{"compound": "GdTl3", "space_group": "Pm-3m", "method": "PBE", "mean Fermi velocity [10⁵ m/s]": 4.544, "shear modulus (Hill average) [GPa]": 16.38, "Young's modulus (Hill average) [GPa]": 43.69, "elastic constant C11 [GPa]": 58.88, "elastic constant C12 [GPa]": 36.31, "elastic constant C44 [GPa]": 21.02}
{"compound": "rock-salt YS", "space_group": "Fm-3m", "observed": "C44 = 30 GPa, Poisson's ratio = 0.284 (single crystal, isotropic average of ultrasonic single-crystal elastic constants), longitudinal speed of sound = 5794 m/s (NaCl type, polycrystal), transverse speed of sound = 3181 m/s (NaCl type, polycrystal), Debye temperature = 387 K (NaCl structure, from elastic constants)", "method": "LDA", "elastic constant C44 [GPa]": 25.56, "Poisson's ratio (Hill average)": 0.300, "longitudinal speed of sound in a polycrystal [km/s]": 5.958, "transverse speed of sound in a polycrystal [km/s]": 3.184, "elastic Debye temperature [K]": 391.5}
{"compound": "Cr2WMoN4", "space_group": "P3m1", "method": "PBE", "remark": "doubtful: it includes the strain energy of another functional's geometry", "formation energy [eV per atom]": -0.40}
{"compound": "MgZn6O7", "space_group": "Cm", "system": "+1% biaxial strain in the (001) plane", "method": "PBE", "lattice constant a [Å]": 10.95, "lattice constant b [Å]": 3.308, "lattice constant c [Å]": 9.656, "density [g/cm³]": 5.037, "mean distance to the nearest neighbour [Å]": 2.002, "shortest distance from O to its first shell of neighbours [Å]": 1.987}
{"compound": "TiSiO4", "space_group": "Cmmm", "method": "LDA", "calculated band gap [eV]": 1.00}
{"compound": "Au", "space_group": "Fm-3m", "observed": "shear modulus = 28.5 GPa (fcc), Young's modulus = 78 GPa (fcc), C11 = 192.3 GPa (single crystal, 300 K, adiabatic), C12 = 157 GPa (fcc)", "method": "TPSS", "density of states within about 0.2 eV of the Fermi level [states/eV per atom]": 0.283, "mean Fermi velocity [10⁵ m/s]": 13.52, "shear modulus (Hill average) [GPa]": 27.20, "Young's modulus (Hill average) [GPa]": 77.62, "elastic constant C11 [GPa]": 196.6, "elastic constant C12 [GPa]": 167.4}
{"compound": "Ge3Si7", "space_group": "Imm2", "system": "+3% biaxial strain in the (001) plane, other dimensions held", "method": "GFN1-xTB (tight binding)", "hole mass (harmonic mean over directions) [m_e]": 0.230, "energy relative to the unstrained cell [meV/atom]": 20.20, "mean in-plane stress, positive in tension [GPa]": 4.293}
{"compound": "PdTe2", "space_group": "Pa-3", "system": "at 1 GPa", "method": "MACE-MPA-0 (machine-learned potential)", "remark": "without LO-TO splitting", "highest zone-center phonon frequency [cm⁻¹]": 142}